{"formula": "trigonal LuInGa₂O₆", "sg": "#164", "xc": "DD-r²SCANH with spin-orbit coupling", "computed band gap [eV]": 4.66}
{"formula": "wurtz-stannite Cu₂CdSiS₄", "expt.": "band gap 2.45 eV (orthorhombic)", "xc": "HSE", "computed band gap [eV]": 2.38}
{"formula": "monoclinic La₄NiMn₃O₁₂", "sg": "#12", "xc": "r²SCAN+rVV10", "computed band gap [eV]": 0.41}
{"formula": "LiV4O8", "sg": "P1", "xc": "HSE", "computed band gap [eV]": 1.63}
{"formula": "monoclinic Ag₂O", "sg": "#12", "case": "non-spin-polarized", "expt.": "Ag2O (Pn-3m): band gap 1.2 eV (approximate value)", "xc": "GGA-PBE", "computed band gap [eV]": 0.00}
{"formula": "orthorhombic CsRbLiI₃", "sg": "#63", "xc": "HSE", "computed band gap [eV]": 4.71}
{"formula": "defect chalcopyrite HgIn₂Te₄", "sg": "#82", "expt.": "band gap 0.86 eV (defect chalcopyrite, 298 K, structure assignment uncertain)", "xc": "DD-RSH-CAM with spin-orbit coupling", "computed band gap [eV]": 1.28}
{"formula": "monoclinic NbSeI₃", "sg": "#13", "xc": "r²SCAN+D4", "computed band gap [eV]": 0.91}
{"formula": "orthorhombic Pt₃Al₂", "sg": "#62", "xc": "GGA-PBE", "computed band gap [eV]": 0.00}
{"formula": "CdPbPo2", "sg": "R-3m", "xc": "HSE", "computed band gap [eV]": 0.00}
{"formula": "AgPb2BiSe4", "sg": "Cmmm", "xc": "HSE", "computed band gap [eV]": 0.00}
{"formula": "orthorhombic SrCaRhH₅", "sg": "#44", "xc": "DD-r²SCANH with spin-orbit coupling", "computed band gap [eV]": 1.60}
{"formula": "rhombohedral CsBe₂(BO₃)F₂", "sg": "#155", "expt.": "optical gap 8.23 eV (UV absorption edge)", "xc": "HSE", "computed band gap [eV]": 7.82}
{"formula": "CdIn2Te4", "sg": "I-42m", "expt.": "CdIn2Te4 (I-4): band gap 1.27 eV (optical absorption)", "xc": "HSEsol", "computed band gap [eV]": 1.32}
{"formula": "trigonal FeMoCl₆", "sg": "#163", "xc": "r²SCAN+U+rVV10", "computed band gap [eV]": 1.79}
{"formula": "orthorhombic Rb₃Cu₃Br₅Cl₃", "sg": "#47", "case": "non-spin-polarized", "xc": "r²SCAN+rVV10", "computed band gap [eV]": 0.00}
{"formula": "monoclinic KAs₂Te", "sg": "#15", "xc": "HSE", "computed band gap [eV]": 1.50}
{"formula": "rhombohedral MgIn₂Se₄", "sg": "#166", "xc": "GW (G0W0@r²SCAN)", "computed band gap [eV]": 1.74}
{"formula": "triclinic Ra₉Pr₄W₁₁O₄₈", "sg": "#1", "xc": "r²SCAN", "remark": "4f levels left out", "computed band gap [eV]": 3.71}
{"formula": "monoclinic Cs₂As₄O₇", "sg": "#5", "xc": "r²SCAN", "computed band gap [eV]": 3.76}
{"formula": "cubic TaW₂", "sg": "#227", "xc": "GGA-PBE", "computed band gap [eV]": 0.00}
{"formula": "tetragonal CsBe₄P₃", "sg": "#123", "xc": "HSE", "computed band gap [eV]": 1.45}
{"formula": "HoPtSi", "sg": "Pnma", "xc": "GGA-PBE", "remark": "4f levels left out", "computed band gap [eV]": 0.00}
{"formula": "monoclinic KPdS₂", "sg": "#12", "xc": "HSE", "computed band gap [eV]": 2.05}